Computed values

[r²SCAN] BaSrRh2O6 (P3m1), +3.6% (0001) biaxial strain, out-of-plane dimension fixed: average distance from each atom to its closest neighbor = 2.133 angstrom, d_min(Rh–first shell) = 2.002 angstrom, maximum first-shell Rh–neighbour separation r_max = 2.029 angstrom
[PET-OMat-S (machine-learned potential)] V7Cu (I4/mmm): volume = 13.3 Å³ per atom
[r²SCAN] InAl3B2N6 (P3m1), at 10 GPa: calculated Eg = 1.36 eV
[r²SCAN+D3(BJ)] SbTeSe4 (C2/c): ΔEf = -0.09 eV atom⁻¹
[r²SCAN] wurtzite BeO: calculated Eg = 8.52 eV [expt.: band gap = 10.5 eV (wurtzite, approximate value)]
[LDA] PtPd2Cu (P4/mmm) (remark: without LO-TO splitting): maximum zone-center phonon frequency (no LO-TO splitting) = 249 cm⁻¹
[HSE] Lu3AlO6 (Cmc2_1), under biaxial strain of +2.4% in the (100) plane: volume = 12.9 Å³ per atom
[HISS] ZrSnSSe3 (Cm) (remark: doubtful): calculated lowest direct bandgap = 1.038 eV
[GGA-PBEsol] B4P3As (I-42m) (remark: doubtful): mean clamped-ion dielectric constant = 9.556, isotropically averaged refractive index n(λ → ∞) = 3.091
[r²SCAN] TaFeAs (P-62m) (remark: doubtful: it relaxed to a cell whose proportions differ from the given one's by over 8%): calculated Eg = 0.00 eV
[GW (G0W0@r²SCAN)] ScNbO4 (Cmmm), +1.6% uniaxial strain along [100], other dimensions held: calculated Eg = 3.55 eV [expt.: ScNbO4 (P2/c): optical gap = 4.8 eV (from a fit with excitons, not a Tauc plot, at room temperature, by diffuse reflectance, on a powder)]
[GGA-PBEsol] cubic SrTiO3 (remark: doubtful: two programs disagree under PBEsol): reflectance at 589 nm = 23.87 %, extinction coefficient κ (λ = 193 nm) = 0.748
[GGA-PBEsol] LaZrAgN (Cmcm), under biaxial strain of -2% in the (100) plane: volume = 18.5 Å³ per atom
[MACE-MPA-0 (machine-learned potential)] Hf4Mn2Ir4NiPtAl4 (I-42m): ΔEf = -0.78 eV atom⁻¹
[HLE17] CsNa2TaSe3S (Cm): calculated Eg = 2.29 eV
[GGA-PBEsol] Ba3Pb2Nb4O15 (P3m1): average electron effective mass = 0.80 m_0